Calculated properties

Nb was studied in GGA-PBEsol, where its electronic density of states near the Fermi level (within about 0.4 eV) equals 1.352 states/eV per atom, its directionally averaged bare plasma frequency equals 9.440 eV and its ρ0λ averaged over transport directions equals 3.826 10⁻¹⁶ Ω m². Experiment gives it a plasma energy of 7.21 eV (from infrared Drude fit, optical) and a product of resistivity and mean free path of 3.7 10⁻¹⁶ Ω m² (the empirical constant of Goodman and Kuhn).
Within GGA-PBE, Pd2Ni2GeSi3 in Pm is found to have an electronic density of states near the Fermi level (within about 0.4 eV) of 0.316 states/eV per atom.
Within LAK, Ti3C2Si MAX phase is found to have an electronic density of states near the Fermi level (within about 0.4 eV) of 0.299 states/eV per atom.
Within vdW-DF-cx, S substituting for As in Ga3NPAs in P3m1 (1 in 4) is found to have an electronic density of states near the Fermi level (within about 0.4 eV) of 0.084 states/eV per atom.